Computed values

[DFT (r2SCAN)] monoclinic Ba₂SbAsO₆ [Cm]: volume per atom = 15.1 Å^3/atom
[DFT-LDA] trigonal AlB₂N₃ [P3̄m1]: volume per atom = 10.3 Å^3/atom
[DFT (r2SCAN)] tetragonal Ti₅Te₄ [I4/m], -3% [110] uniaxial strain: volume per atom = 21.5 Å^3/atom [lab value: unstrained Ti5Te4 (I4/m): volume 21.65 Å³/atom (diffraction)]
[DFT (r2SCAN)] monoclinic B₃AlN₃Sb [Pm]: volume per atom = 11.7 Å^3/atom